Simulation summary

We ran PET-OMat-S+D3(BJ) (machine-learned potential) on K2TiCl2I4 [C2/m] (same cell size and shape as K2HfCl2I4) (remark: without LO-TO splitting) and found that its maximum zone-center phonon frequency (no LO-TO splitting) is 353 cm^-1.
We ran PET-OMat-S (machine-learned potential) on Al3PAs2 [I-4m2] (remark: without LO-TO splitting) and found that its maximum zone-center phonon frequency (no LO-TO splitting) is 418 cm^-1.
When the lead tin selenide PbSnSe2 [P4/mmm] (-0.8% isotropic strain within the (001) plane) is calculated with PBEsol (remark: without LO-TO splitting), the maximum zone-center phonon frequency (no LO-TO splitting) is 103 cm^-1.
When the scandium indium sulfide ScInS3 [P2_1/m] (uniaxial strain ∥ [010]: +1.5%, transverse dimensions constant) is calculated with PET-OMat-S+D3(BJ) (machine-learned potential) (remark: without LO-TO splitting), the maximum zone-center phonon frequency (no LO-TO splitting) is 360 cm^-1.
When Zn3CdO2S2 [C2] is calculated with PBEsol (remark: without LO-TO splitting), the maximum zone-center phonon frequency (no LO-TO splitting) is 464 cm^-1.
We ran r2SCAN on intermetallic Ir6Zn3Al2Ga [Immm] (remark: without LO-TO splitting) and found that its maximum zone-center phonon frequency (no LO-TO splitting) is 329 cm^-1.
In experiments on unstrained SiC (3-layer polytype, F-43m), the highest zone-centre phonon is 795 cm⁻¹ (Raman). We ran BEEF-vdW on silicon carbide [P3m1] (+3% equibiaxial strain in (11-20), other strain components zero) (remark: without LO-TO splitting) and found that its maximum zone-center phonon frequency (no LO-TO splitting) is 846 cm^-1.
When Sn2CGe [Fmm2] is calculated with PBEsol (remark: without LO-TO splitting), the maximum zone-center phonon frequency (no LO-TO splitting) is 681 cm^-1.
We ran r2SCAN on SiGe2S6 [Fdd2] (remark: without LO-TO splitting) and found that its maximum zone-center phonon frequency (no LO-TO splitting) is 545 cm^-1.
We ran HSE06 on WFe3Si2 [P4/mmm] (+1.5% uniaxial strain along [100]) (remark: without LO-TO splitting) and found that its maximum zone-center phonon frequency (no LO-TO splitting) is 473 cm^-1.
When the lead tin mercury sulfide Pb2Sn2HgS5 [Cm] is calculated with HSE06 (remark: without LO-TO splitting), the maximum zone-center phonon frequency (no LO-TO splitting) is 345 cm^-1.
When Fe2Co [I4/mmm] (at 16 GPa) is calculated with PBEsol (remark: without LO-TO splitting), the maximum zone-center phonon frequency (no LO-TO splitting) is 351 cm^-1.
We ran r2SCAN+rVV10 on MgGeZn2O4 [Pmm2] (remark: without LO-TO splitting) and found that its maximum zone-center phonon frequency (no LO-TO splitting) is 640 cm^-1.
We ran PET-MAD-S 1.6+D3(BJ) (machine-learned potential) on Be3CdS3Se [R3m] (remark: without LO-TO splitting) and found that its maximum zone-center phonon frequency (no LO-TO splitting) is 637 cm^-1.
We ran PET-OMat-S (machine-learned potential) on Ca2N2F [C2/c] (+1% biaxial strain in the (001) plane) (remark: without LO-TO splitting) and found that its maximum zone-center phonon frequency (no LO-TO splitting) is 1205 cm^-1.
We ran PBEsol on the strontium zirconium oxide Sr6ZrO8 [Fm-3m] (remark: without LO-TO splitting) and found that its maximum zone-center phonon frequency (no LO-TO splitting) is 562 cm^-1.
When HgZn3S3Se [R3m] is calculated with PBEsol (remark: without LO-TO splitting), the maximum zone-center phonon frequency (no LO-TO splitting) is 332 cm^-1.
When intermetallic Zr2PdAl2 [P4/mbm] is calculated with PBEsol (remark: without LO-TO splitting), the maximum zone-center phonon frequency (no LO-TO splitting) is 393 cm^-1.
When intermetallic NiAg3 [Pm-3m] is calculated with LDA (remark: without LO-TO splitting), the maximum zone-center phonon frequency (no LO-TO splitting) is 214 cm^-1.
We ran r2SCAN on the lead magnesium selenide Pb3MgSe4 [R-3m] (remark: without LO-TO splitting) and found that its maximum zone-center phonon frequency (no LO-TO splitting) is 232 cm^-1.
When intermetallic Pt3Ag2Cu [P-3m1] ([11-20] axis strained uniaxially by +2%) is calculated with EAM (force field) (remark: without LO-TO splitting), the maximum zone-center phonon frequency (no LO-TO splitting) is 234 cm^-1.
We ran PET-MAD-S 1.6 (machine-learned potential) on Zr2BTe [P6_3/mmc] (remark: without LO-TO splitting) and found that its maximum zone-center phonon frequency (no LO-TO splitting) is 520 cm^-1.
When rock salt hafnium carbide (+1% isotropic strain within the (111) plane) is calculated with HISS+SOC (remark: without LO-TO splitting), the maximum zone-center phonon frequency (no LO-TO splitting) is 402 cm^-1.
We ran r2SCAN on the cobalt tantalum oxide CoTaO3 [R-3] (same cell size and shape as CoVO3) (remark: without LO-TO splitting) and found that its maximum zone-center phonon frequency (no LO-TO splitting) is 699 cm^-1.
We ran PBEsol on hexagonal lithium phosphide [P6_3/mmc] (at 3 GPa) (remark: without LO-TO splitting) and found that its maximum zone-center phonon frequency (no LO-TO splitting) is 525 cm^-1.
When intermetallic Sc3Ir2Cu [Cmmm] is calculated with PBEsol (remark: without LO-TO splitting), the maximum zone-center phonon frequency (no LO-TO splitting) is 277 cm^-1.
When the sodium copper sulfide NaCuS [P4/nmm] is calculated with PET-OMAD-S (machine-learned potential) (remark: without LO-TO splitting), the maximum zone-center phonon frequency (no LO-TO splitting) is 266 cm^-1.
We ran PBEsol on the magnesium cadmium oxide Mg3CdO4 [Cmmm] (remark: without LO-TO splitting) and found that its maximum zone-center phonon frequency (no LO-TO splitting) is 565 cm^-1.
When Pb2P2Te5 [P-3m1] is calculated with LDA (remark: without LO-TO splitting), the maximum zone-center phonon frequency (no LO-TO splitting) is 257 cm^-1.
When the hafnium molybdenum sulfide HfMoS4 [R3m] is calculated with r2SCAN+D3(BJ) (remark: without LO-TO splitting), the maximum zone-center phonon frequency (no LO-TO splitting) is 437 cm^-1.
We ran EAM (force field) on intermetallic TaPtCu4 [F-43m] (remark: without LO-TO splitting) and found that its maximum zone-center phonon frequency (no LO-TO splitting) is 407 cm^-1.
When FeB-type hafnium monosilicide [Pnma] (at 7.5 GPa) is calculated with PBEsol (remark: without LO-TO splitting), the maximum zone-center phonon frequency (no LO-TO splitting) is 444 cm^-1.